## Cu2SiTe3 (Cc, No. 9)
Boltzmann equation in r2SCAN results
max-to-min anisotropy ratio of the phonon thermal conductivity at 300 K from r²SCAN BTE calculations: 1.06
lattice contribution to the thermal conductivity along the least conducting axis at 300 K, calculated by solving the BTE with the r²SCAN functional: 6.14 W/m·K
mean relative phonon linewidth at 300 K (r2SCAN): 1.3 %
average lattice thermal conductivity at 300 K from the Boltzmann transport equation with r2SCAN: 6.29 W/m·K

## GaAl7P8 (F-43m)
Boltzmann equation in r2SCAN+rVV10 results
max-to-min anisotropy ratio of the phonon thermal conductivity at 300 K from r²SCAN BTE calculations: 1.00
lattice contribution to the thermal conductivity along the least conducting axis at 300 K, calculated by solving the BTE with the r²SCAN functional: 56.56 W/m·K
⟨Γ/ω⟩ (phonon BTE, r2SCAN, 300 K): 0.34 %
average κ_lat (r2SCAN+vdW, 300 K): 56.6 W/m·K

## InGeO3 (P-31m)
Boltzmann equation in r2SCAN results
max-to-min anisotropy ratio of the phonon thermal conductivity at 300 K from r²SCAN BTE calculations: 1.85
lattice contribution to the thermal conductivity along the least conducting axis at 300 K, calculated by solving the BTE with the r²SCAN functional: 12.70 W/m·K
mean relative phonon linewidth at 300 K (r2SCAN): 1.1 %
average lattice thermal conductivity at 300 K from the Boltzmann transport equation with r2SCAN: 19.90 W/m·K

## antiperovskite Ca3OSn
Boltzmann equation in r2SCAN results
max-to-min anisotropy ratio of the phonon thermal conductivity at 300 K from r²SCAN BTE calculations: 1.00
lattice contribution to the thermal conductivity along the least conducting axis at 300 K, calculated by solving the BTE with the r²SCAN functional: 6.95 W/m·K
mean relative phonon linewidth at 300 K (r2SCAN): 1.5 %
average lattice thermal conductivity at 300 K from the Boltzmann transport equation with r2SCAN: 6.95 W/m·K
experiment: Ca3OSn (Pm-3m): thermal conductivity 1.7 W/(m K) (polycrystal, doped, 290 K, four-contact measurement)

## CuGa2AsTe2 (I-4m2)
Boltzmann equation in r2SCAN+rVV10 results
max-to-min anisotropy ratio of the phonon thermal conductivity at 300 K from r²SCAN BTE calculations: 1.63
lattice contribution to the thermal conductivity along the least conducting axis at 300 K, calculated by solving the BTE with the r²SCAN functional: 9.78 W/m·K
mean phonon Γ/ω (r2SCAN+vdW, 300 K): 0.8 %
average lattice thermal conductivity at 300 K from the Boltzmann transport equation with r2SCAN: 13.88 W/m·K

## magnesium cadmium zinc selenide (MgCdZn2Se4) (I-42m, No. 121)
Boltzmann equation in r2SCAN results
max-to-min anisotropy ratio of the phonon thermal conductivity at 300 K from r²SCAN BTE calculations: 1.09
lattice contribution to the thermal conductivity along the least conducting axis at 300 K, calculated by solving the BTE with the r²SCAN functional: 6.98 W/m·K
mean relative phonon linewidth at 300 K (r2SCAN): 1.0 %
average lattice thermal conductivity at 300 K from the Boltzmann transport equation with r2SCAN: 7.41 W/m·K

## cadmium beryllium telluride (CdBe4Te5) (I-4m2, No. 119)
Boltzmann equation in r2SCAN+rVV10 results
max-to-min anisotropy ratio of the phonon thermal conductivity at 300 K from r²SCAN BTE calculations: 2.66
lattice contribution to the thermal conductivity along the least conducting axis at 300 K, calculated by solving the BTE with the r²SCAN functional: 5.11 W/m·K
mean phonon Γ/ω (r2SCAN+vdW, 300 K): 0.7 %
average lattice thermal conductivity at 300 K from the Boltzmann transport equation with r2SCAN: 10.78 W/m·K

## Y2CTe (P63/mmc)
Boltzmann equation in r2SCAN results
remark: without scattering by electrons; metallic, and in good metals electrons carry most of the heat; the lattice part leaves out scattering by electrons, so may be too high
max-to-min anisotropy ratio of the phonon thermal conductivity at 300 K from r²SCAN BTE calculations: 1.14
lattice contribution to the thermal conductivity along the least conducting axis at 300 K, calculated by solving the BTE with the r²SCAN functional: 5.31 W/m·K
average lattice thermal conductivity at 300 K from the Boltzmann transport equation with r2SCAN: 5.55 W/m·K